Simulation summary

formula; space group; case; method; remark; result; expt.
hexagonal Pt2In; P63/mmc; -; r2SCAN; -; "lattice parameter along the a axis 4.548 Å; unit-cell edge length c 5.664 Å; ρ_calc 16.53 g/cm³; mean nearest-neighbour (NN) spacing 2.694 Å; distance from platinum to the closest atom in its first coordination shell 2.626 Å; largest Pt–ligand distance in the first coordination shell 2.983 Å"; -
monoclinic ordered Sn0.25Ge0.75P; C2/m; -; r2SCAN+D3(BJ); -; "lattice parameter along the a axis 12.81 Å; cell length b 7.392 Å; unit-cell edge length c 8.835 Å; ρ_calc 4.183 g/cm³; mean nearest-neighbour (NN) spacing 2.360 Å; angle between the a and c axes of the conventional cell 119.1 degrees"; -
monoclinic C8H8N2O2; C2/c; under 3 GPa; r2SCAN+D3(BJ); -; "lattice parameter along the a axis 9.195 Å; cell length b 10.38 Å; unit-cell edge length c 7.450 Å; ρ_calc 1.739 g/cm³; mean nearest-neighbour (NN) spacing 1.115 Å; distance from carbon to the closest atom in its first coordination shell 1.078 Å"; C8H8N2O2 (C2/c): a = 10.186, b = 11.051, c = 7.654 Å (133 K, on the paper's own axes)
hcp Rh; P63/mmc; -; r2SCAN; -; "lattice parameter along the a axis 2.707 Å; unit-cell edge length c 4.354 Å; ⟨dNN⟩ (Rh site, 12-fold coordination) 2.693 Å"; -
L12 CoPt3; -; parallel spins; PBEsol; -; "lattice parameter along the a axis 3.829 Å; ρ_calc 19.06 g/cm³; mean nearest-neighbour (NN) spacing 2.707 Å"; CoPt3 (cP4, Pm-3m): a = 3.83 Å
triclinic C18H10Te4; P-1; -; r2SCAN+D3(BJ); doubtful: two programs disagree under rVV10; lattice parameter along the a axis 7.028 Å; -
rhombohedral Sc4AgGa2In; R-3m; under 4 GPa; r2SCAN; -; "lattice parameter along the a axis 4.762 Å; unit-cell edge length c 23.45 Å; ρ_calc 5.861 g/cm³; mean nearest-neighbour (NN) spacing 2.863 Å; distance from scandium to the closest atom in its first coordination shell 2.841 Å; largest Sc–ligand distance in the first coordination shell 3.449 Å"; -
tetragonal LaAg2AlPb; P4/mmm; -; r2SCAN; -; "lattice parameter along the a axis 4.516 Å; unit-cell edge length c 11.74 Å; ρ_calc 8.171 g/cm³; mean nearest-neighbour (NN) spacing 2.834 Å"; -